{"formula": "BeB4", "sg": "Pnnm", "xc": "DFT-PBE", "bulk modulus [GPa]": 211}
{"formula": "Hf4Co7Ge6", "sg": "Im-3m", "xc": "DFT-PBE", "bulk modulus [GPa]": 175}
{"formula": "sudburyite (PdSb)", "sg": "P63/mmc", "xc": "DFT-r2SCAN", "bulk modulus [GPa]": 115}
{"formula": "Co1 O6 Pt3", "sg": "Cmmm", "xc": "DFT-r2SCAN", "bulk modulus [GPa]": 222}
{"formula": "Bi1 Ca2 N1 Sr1", "sg": "Pmma", "xc": "DFT-r2SCAN", "bulk modulus [GPa]": 55}
{"formula": "monoclinic Li2CO3", "xc": "r2SCAN+rVV10", "bulk modulus [GPa]": 61, "lab value": "bulk modulus 31.5 GPa (powder, high-pressure neutron diffraction)"}
{"formula": "Na1 Ni3 O6", "sg": "C2/m", "xc": "r2SCAN+rVV10", "bulk modulus [GPa]": 79}
{"formula": "Eu6 O2 Pb1 Sn1", "sg": "P4/mmm", "xc": "DFT-r2SCAN", "bulk modulus [GPa]": 55}
{"formula": "B1 Cu3 O3", "sg": "R-3c", "xc": "DFT-r2SCAN", "bulk modulus [GPa]": 92}
{"formula": "Ge11 Mg2 O30 Pb6", "sg": "P3", "xc": "r2SCAN+rVV10", "bulk modulus [GPa]": 60}
{"formula": "Br2 Li1 Sc1", "sg": "P63/mmc", "xc": "DFT-r2SCAN", "bulk modulus [GPa]": 43}
{"formula": "beta-TeO3", "xc": "r2SCAN+rVV10", "bulk modulus [GPa]": 118}
{"formula": "δ-Ni5Ga3", "xc": "DFT-PBE", "bulk modulus [GPa]": 165}
{"formula": "Cs1 F5 Pd1 Rb2", "sg": "P4/mbm", "xc": "r2SCAN+rVV10", "bulk modulus [GPa]": 32}
{"formula": "Gd1 Si4 Th1", "sg": "P6/mmm", "xc": "DFT-r2SCAN", "bulk modulus [GPa]": 100}
{"formula": "Cs2 Nb1 O6 Ta1", "sg": "C2/m", "xc": "DFT-r2SCAN", "bulk modulus [GPa]": 67}
{"formula": "Ni3 Si1", "sg": "I4/mmm", "xc": "DFT-r2SCAN", "bulk modulus [GPa]": 239}
{"formula": "As1 Ir1 Sb1", "sg": "P21/c", "xc": "DFT-r2SCAN", "bulk modulus [GPa]": 149}
{"formula": "K2 O13 W4", "sg": "P-1", "xc": "r2SCAN+rVV10", "bulk modulus [GPa]": 68}
{"formula": "Ac1 O4 Ta1", "sg": "C2/c", "xc": "DFT-r2SCAN", "bulk modulus [GPa]": 103}
{"formula": "C14 YbOs2", "case": "NSP calculation", "xc": "DFT-r2SCAN", "bulk modulus [GPa]": 221}
{"formula": "Lu3 Pt2 Rh1 Sn3", "sg": "P-62m", "xc": "DFT-r2SCAN", "bulk modulus [GPa]": 125}
{"formula": "ErIr3B", "sg": "Pm-3m", "xc": "DFT-PBE", "bulk modulus [GPa]": 226}
{"formula": "Fe2 Ni1 Si6", "sg": "Cmmm", "xc": "DFT-r2SCAN", "bulk modulus [GPa]": 172}
{"formula": "Ge1 Ni3 Sm2", "sg": "R-3m", "xc": "DFT-PBE", "bulk modulus [GPa]": 107}
{"formula": "O6 Sb2 Zn1", "sg": "P42/mnm", "xc": "DFT-r2SCAN", "bulk modulus [GPa]": 197}
{"formula": "LiZnN", "sg": "F-43m", "xc": "r2SCAN+rVV10", "bulk modulus [GPa]": 132}
{"formula": "Br3 Cs1 V1", "sg": "Pm-3m", "xc": "r2SCAN+rVV10", "bulk modulus [GPa]": 34}
{"formula": "K1 Na1 Po2", "sg": "P63/mmc", "xc": "r2SCAN+rVV10", "bulk modulus [GPa]": 16}
{"formula": "LaPtBeH", "sg": "P4/nmm", "xc": "DFT-r2SCAN", "bulk modulus [GPa]": 84}
{"formula": "β-PtO2", "sg": "Pnnm", "xc": "DFT-PBE", "bulk modulus [GPa]": 205, "lab value": "PtO2 (Pa-3): bulk modulus 314 GPa"}
{"formula": "Na2PdO2", "sg": "C2/m", "xc": "r2SCAN+rVV10", "bulk modulus [GPa]": 78}